{"compound": "ScBiMn2O6", "space_group": "R3", "system": "+3.6% uniaxial strain along [0001], other dimensions held", "method": "DFT (LDA)", "largest atomic spin magnetic moment [μB]": 4.320}
{"compound": "tetragonal strontium zirconium hafnium oxide (Sr3ZrHf2O9)", "space_group": "#123", "method": "PBEsol0", "theoretical band-gap energy [eV]": 5.7}
{"compound": "monoclinic ordered In0.5Al0.5N", "space_group": "#8", "system": "+3% [100] uniaxial strain", "method": "RPBE", "cell volume per atom [A^3/atom]": 14}
{"compound": "zinc blende InN", "method": "DFT (r2SCAN)", "cell volume per atom [A^3/atom]": 16, "experimental value": "InN (P63mc): volume 15.39 Å³/atom (diffraction)"}